α-CrF4 (P42/mnm) | r2SCAN+U | mass per unit volume 3.33 g/cm³ | decomposition energy (negative if stable) 6 meV atom⁻¹; vs observed: CrF4 (amorphous): density 2.89 g/cm³
Fe₄Pt (I4/m) | DFT (r2SCAN) | formation enthalpy -0.17 eV/atom
AgPdTe₂ (P3̄m1) | r2SCAN+rVV10 | mass per unit volume 8.45 g/cm³ | atomisation energy per atom 3.34 eV/atom | DOS at EF 0.55 per eV per atom
Rh₂InAl (Fm3̄m) | DFT (r2SCAN) | shear modulus 59 GPa | Young's modulus 161 GPa
NiHf₂Te₂ (R3̄m) | DFT (PBE) | mass per unit volume 8.90 g/cm³ | decomposition energy (negative if stable) 268 meV atom⁻¹ | atomisation energy per atom 4.91 eV/atom | DOS at EF 0.96 per eV per atom
RaHfF₆ (Fm3̄m) | DFT (PBEsol) | formation enthalpy -3.81 eV/atom
BaMnTc2O6 (P42mc) | r2SCAN+U | cell volume per atom 12.1 Å3/atom
K₂PdAs₂ (Cmcm), start: r²SCAN | G0W0@r2SCAN | lowest direct QP gap from one-shot GW starting from r2SCAN 1.31 eV | difference between the direct and fundamental band gaps (G0W0 from r2SCAN) 0.00 eV
MgVO3 (Cmcm) | DFT (PBE) | cell volume per atom 14.2 Å3/atom; vs observed: MgVO3 (Cmmm): volume 13.88 Å³/atom (diffraction)
NaRhPtZn3 (P6/mmm) | DFT (r2SCAN) | magnetic moment 0.00 μB per atom
trirutile-type Li₂MoF₆ | DFT (r2SCAN) | mass per unit volume 3.74 g/cm³ | decomposition energy (negative if stable) -46 meV atom⁻¹ | atomisation energy per atom 4.51 eV/atom
GdRh₂Si (Pnma) | DFT (r2SCAN) (remark: the magnetic order is undecided) | magnetic moment 1.77 μB per atom
melilite-type Ca₂MgGe₂O₇ | r2SCANh | computed E_gap 5.23 eV
LiTiFeH6 (F-43m) | DFT (r2SCAN) | magnetic moment 0.11 μB per atom
Si₅O₇Cl₆ (C2), without spin polarization | DFT (r2SCAN) | formation enthalpy -2.35 eV/atom
CsTaSe₅ (C2) | r2SCAN+rVV10 | mass per unit volume 5.25 g/cm³ | decomposition energy (negative if stable) 58 meV atom⁻¹ | atomisation energy per atom 4.02 eV/atom